Simulation summary

Q: What does HSE06 hybrid DFT give for Y4P3Se [I4/mmm, tetragonal]?
A: The mean density of states in a window of roughly ±0.4 eV centred on EF is 0.197 states/eV per atom.

Task: estimate the r²SCAN+rVV10 result for the point defect Mg_Ag (site 2 of 3) in Ag5Cu4 [C2/m, monoclinic] (1 out of 20).
Answer: mean density of states in a window of roughly ±0.4 eV centred on EF 0.285 states/eV per atom

Task: estimate the r2SCAN meta-GGA result for a neutral Pt-on-Pd antisite in FePtPdNi5 [Pmmm] (32-atom cell).
Answer: mean density of states in a window of roughly ±0.4 eV centred on EF 0.887 states/eV per atom, spin polarisation near the Fermi level -64.82 %, net spin magnetization integrated over the cell 30.94 Bohr magnetons and largest local spin magnetic moment μ_spin 3.274 Bohr magnetons

Q: What does WC give for the point defect Cd_Ta in tantalum monoboride (TaB) [Cmcm, orthorhombic] (1 out of 14)?
A: The mean density of states in a window of roughly ±0.4 eV centred on EF is 0.242 states/eV per atom.

Q: What does HSEsol give for U4Re7Si6 [Im-3m, cubic]?
A: The mean density of states in a window of roughly ±0.4 eV centred on EF is 0.496 states/eV per atom.

Task: estimate the HSE06 hybrid DFT result for Fe substituting for Mo in Nb2TiMoC4 [I-4m2] (1 in 4).
Answer: mean density of states in a window of roughly ±0.4 eV centred on EF 0.293 states/eV per atom, spin polarisation near the Fermi level -5.59 %, net spin magnetization integrated over the cell 5.123 Bohr magnetons and largest local spin magnetic moment μ_spin 3.749 Bohr magnetons

Task: estimate the r²SCAN+D3(BJ)-ATM result for the point defect V_Se⁰ (site 6 of 9) in HfPt4Se9Te [P3m1, trigonal] (45-atom host supercell).
Answer: mean density of states in a window of roughly ±0.4 eV centred on EF 0.237 states/eV per atom

Q: What does DFT-LDA give for a (1 1 0)-oriented surface of NiBi2 [Pa-3, cubic] (4.6 Å slab) (remark: doubtful: the average over energy may be far from the value at the Fermi level itself, and can even change the other way)?
A: The mean density of states in a window of roughly ±0.4 eV centred on EF is 0.620 states/eV per atom.

Task: estimate the HISS result for the point defect Ti_La⁰ in LaTi2Rh2 [I4/mmm, tetragonal] (25-atom host supercell) (remark: doubtful: a missing or small moment may come from starting with too little spin, or none).
Answer: mean density of states in a window of roughly ±0.4 eV centred on EF 0.755 states/eV per atom

Q: What does r²SCAN+SOC give for Pd5S2 [P-1]?
A: The mean density of states in a window of roughly ±0.4 eV centred on EF is 0.561 states/eV per atom.

Q: What does GGA-PBEsol give for a neutral Nb vacancy (14-fold site) in Nb3VRu4 [P4/mmm] (32-atom cell)?
A: The mean density of states in a window of roughly ±0.4 eV centred on EF is 0.902 states/eV per atom.

Task: estimate the HSE06 hybrid DFT result for the point defect Al_Au⁰ (4-fold site) in LaAu4ZnAl2 [R-3m, rhombohedral] (32-atom host supercell).
Answer: mean density of states in a window of roughly ±0.4 eV centred on EF 0.332 states/eV per atom

Q: What does GGA-PBEsol give for the point defect V_Sb⁰ in Au4InBiSb2 [I4/mmm, tetragonal] (32-atom host supercell)?
A: The mean density of states in a window of roughly ±0.4 eV centred on EF is 0.463 states/eV per atom.

Q: What does r²SCAN+SOC give for YRhAuAg [Pmmm] (remark: doubtful)?
A: The mean density of states in a window of roughly ±0.4 eV centred on EF is 0.197 states/eV per atom.

Q: What does vdW-DF-C09 give for niobium diselenide (NbSe2) [P63/mmc, hexagonal]?
A: The mean density of states in a window of roughly ±0.4 eV centred on EF is 0.621 states/eV per atom.

Q: What does mBEEF give for the point defect Pd_Ti in A15 Ti3Au (1 out of 24)?
A: The mean density of states in a window of roughly ±0.4 eV centred on EF is 0.956 states/eV per atom.

Q: What does r2SCAN meta-GGA give for Y2OsNiSi2Ge2 [Pm, monoclinic]?
A: The mean density of states in a window of roughly ±0.4 eV centred on EF is 0.455 states/eV per atom and the excess enthalpy over a mechanical mixture of Amm2 Y2OsNiGe4 and Amm2 Y2OsNiSi4 is 1.303 meV/atom.

Q: What does HISS give for hexagonal MnFeP [P-62m]?
A: The mean density of states in a window of roughly ±0.4 eV centred on EF is 0.198 states/eV per atom, the spin polarisation near the Fermi level is 60.44 % and the largest local spin magnetic moment μ_spin is 3.811 Bohr magnetons.
When MnFeP (Pnma) is measured, the ordered moment is 2.6 μB (for Mn).

Task: estimate the GGA-PBEsol result for the point defect Mo_Pt⁰ in Mo6PtNi [P4/mmm, tetragonal] (32-atom host supercell).
Answer: mean density of states in a window of roughly ±0.4 eV centred on EF 0.916 states/eV per atom

Task: estimate the DFT-LDA result for Ir2Ni4GaSi [P-4m2, tetragonal].
Answer: mean density of states in a window of roughly ±0.4 eV centred on EF 1.116 states/eV per atom, spin polarisation near the Fermi level -12.09 % and largest local spin magnetic moment μ_spin 0.320 Bohr magnetons

Q: What does r2SCAN meta-GGA give for the point defect Au_Co (site 2 of 4) in Mg3HfCo8 [P3m1, trigonal] (1 out of 24)?
A: The mean density of states in a window of roughly ±0.4 eV centred on EF is 0.807 states/eV per atom, the spin polarisation near the Fermi level is -53.65 %, the net spin magnetization integrated over the cell is 33.12 Bohr magnetons and the largest local spin magnetic moment μ_spin is 1.811 Bohr magnetons.

Task: estimate the r2SCAN meta-GGA result for the point defect Si_Ge in Cr3GeC [Cmcm, orthorhombic] (1 out of 6).
Answer: mean density of states in a window of roughly ±0.4 eV centred on EF 0.584 states/eV per atom, spin polarisation near the Fermi level 13.24 % and largest local spin magnetic moment μ_spin 1.618 Bohr magnetons

Task: estimate the GGA-PBEsol result for the point defect Al_B in SrIr2B2 [Fddd, orthorhombic] (1 out of 12).
Answer: mean density of states in a window of roughly ±0.4 eV centred on EF 0.204 states/eV per atom

Q: What does GGA-PBEsol give for Ba2Ti2Fe2As4O [Fmmm, orthorhombic]?
A: The mean density of states in a window of roughly ±0.4 eV centred on EF is 0.664 states/eV per atom.

Task: estimate the GGA-PBEsol result for Au substituting for Pt (8-fold site) in Y2HfPt3Si4 [P-4m2] (1 in 9) (remark: doubtful: it relaxed to a cell whose proportions differ from the given one's by over 8%).
Answer: mean density of states in a window of roughly ±0.4 eV centred on EF 0.346 states/eV per atom

Task: estimate the r²SCAN+D3(BJ) result for the point defect Al_Mg (next to 12 Mg) in Mg14CuBi [P-6m2, hexagonal] (doped with 7.14% aluminum).
Answer: mean density of states in a window of roughly ±0.4 eV centred on EF 0.362 states/eV per atom

Q: What does GGA-PBEsol give for the point defect Ir_Sr in tetragonal SrCuO2 (1 out of 8)?
A: The mean density of states in a window of roughly ±0.4 eV centred on EF is 0.160 states/eV per atom.

Task: estimate the GGA-PBEsol result for Cr3Ir [Pm-3n, cubic].
Answer: mean density of states in a window of roughly ±0.4 eV centred on EF 1.351 states/eV per atom

Q: What does HSE06 hybrid DFT give for a neutral Nb-on-Ti antisite in TiNbAu [P4/nmm] (24-atom cell)?
A: The mean density of states in a window of roughly ±0.4 eV centred on EF is 0.702 states/eV per atom.

Task: estimate the HSE06 hybrid DFT result for HfMo2Ti2S5Se5 [Cm, monoclinic].
Answer: mean density of states in a window of roughly ±0.4 eV centred on EF 0.187 states/eV per atom, spin polarisation near the Fermi level 47.40 % and largest local spin magnetic moment μ_spin 1.459 Bohr magnetons

Q: What does SCAN+rVV10 give for BaCaPt3Cu [R3m]?
A: The mean density of states in a window of roughly ±0.4 eV centred on EF is 0.450 states/eV per atom.

Task: estimate the r²SCAN+D3(BJ)-ATM result for La2AsTe [R-3m, rhombohedral].
Answer: mean density of states in a window of roughly ±0.4 eV centred on EF 0.408 states/eV per atom